Computed values

compound; space group; case; functional; remark; result; expt.
Cr4AlCuS8; F-43m; +0.75% biaxial strain in the (001) plane; PBE; -; "largest on-site spin moment 2.674 Bohr magnetons; strain energy per atom 0.879 meV per atom; average in-plane stress (tensile positive) 1.056 GPa"; unstrained Cr4AlCuS8 (F-43m): ordered moment = 2.2 μB (for Cr, 2 K, powder neutron diffraction)
VMoSeTe3; P3m1; -; r2SCAN+rVV10; -; largest on-site spin moment 1.151 Bohr magnetons; -
ZnCoGaO4; Imma; -; PBE+U; -; largest on-site spin moment 0.000 Bohr magnetons; -
Fe (iron); Fm-3m; -; SCAN; doubtful; largest on-site spin moment 2.885 Bohr magnetons; Fe (γ (fcc)): ordered moment = 0.7 μB (for Fe, precipitates in fcc copper, 1.5-4.6 K, neutron diffraction)
monoclinic nickel tungstate; -; +1.2% uniaxial strain along [100]; BLYP; -; largest on-site spin moment 1.556 Bohr magnetons; unstrained NiWO4 (P2/c): ordered moment = 2.25 μB (single crystal, for Ni, single-crystal neutron diffraction)
NiMo3C3; Cmcm; -; PBE; -; largest on-site spin moment 0.000 Bohr magnetons; -
Co2NiBa2O6; R-3m; -; PBE+U; -; largest on-site spin moment 2.840 Bohr magnetons; -
ZnMnO2; P1; -; PBE; -; largest on-site spin moment 3.775 Bohr magnetons; -
RuCr2B2; Cmcm; -; PBE; -; largest on-site spin moment 0.810 Bohr magnetons; -
Cr2GaCuSe6; R3; -; HSE06; -; largest on-site spin moment 3.086 Bohr magnetons; -
Li2CoF5; C2/c; -; PBE+U; -; largest on-site spin moment 3.260 Bohr magnetons; -
MgFe2O4 (magnesium ferrite); I41/amd; -; PBEsol; -; largest on-site spin moment 3.730 Bohr magnetons; MgFe2O4 (spinel, Fd-3m): ordered moment = 3.89 μB (for Fe, Fe3+ on tetrahedral A site, 14 mol% Mg on A sites, neutron diffraction)